Zn3SeTe2 [Cmc2_1], biaxially strained by +3% in the (001) plane by PBE+D3 -> average volume per atom 28.3 Å^3/atom
TiNb4N5 [Immm] by DFT (PBEsol) -> average volume per atom 10.3 Å^3/atom
ordered Ba2AlTa0.5Nb0.5O6 [I4/mmm] by MACE-MPA-0 (machine-learned potential) -> average volume per atom 13.4 Å^3/atom
ordered AlTe0.25Se0.25S0.5 [P3m1] by PBE+D3(BJ) (remark: doubtful) -> average volume per atom 24.3 Å^3/atom
ZrNbN2 [P4/mmm], biaxially strained by -3.6% in the (110) plane by DFT (PBE) -> average volume per atom 10.8 Å^3/atom
Ga2AlAs3 [C222] by GFN1-xTB (tight binding) -> average volume per atom 23.2 Å^3/atom
zincblende BeSe [F-43m], ε_[110] = -1%, uniaxial by PET-OMAD-S (machine-learned potential) -> average volume per atom 16.8 Å^3/atom
Hf5Ga3 [P63/mcm] by DFT (PBEsol) -> average volume per atom 19.0 Å^3/atom [expt.: volume 19.48 Å³/atom (diffraction)]
V2CP MAX phase [P63/mmc] by LAK -> average volume per atom 11.2 Å^3/atom
Ge13Si [R3m], biaxially strained by +1.5% in the (10-10) plane by DFT (PBEsol) -> average volume per atom 23.1 Å^3/atom
Rb6ClBr5 [C2/m], biaxially strained by -1% in the (100) plane by DFT (PBEsol) -> average volume per atom 32.7 Å^3/atom
ordered Ta0.5Nb0.5As0.5P0.5 [Cm] by SevenNet-l3i5 (machine-learned potential) -> average volume per atom 17.0 Å^3/atom
ZrS [P4/nmm], +2% biaxial strain in the (100) plane by DFT (PBE) -> average volume per atom 18.3 Å^3/atom [expt.: unstrained ZrS (P4/nmm): volume 19.88 Å³/atom (diffraction)]
La2ScFeO6 [R-3], 10 GPa by PET-OMat-S (machine-learned potential) -> average volume per atom 11.8 Å^3/atom
Zr2Al3C4 [P6_3/mmc], ε_[11-20] = -1%, uniaxial by MACE-MPA-0 (machine-learned potential) -> average volume per atom 12.0 Å^3/atom
α-BiFeO3, 15 GPa by PET-OMat-S (machine-learned potential) -> average volume per atom 10.8 Å^3/atom [expt.: BiFeO3 (R3c) at ambient pressure: volume 12.47 Å³/atom (295 K, diffraction)]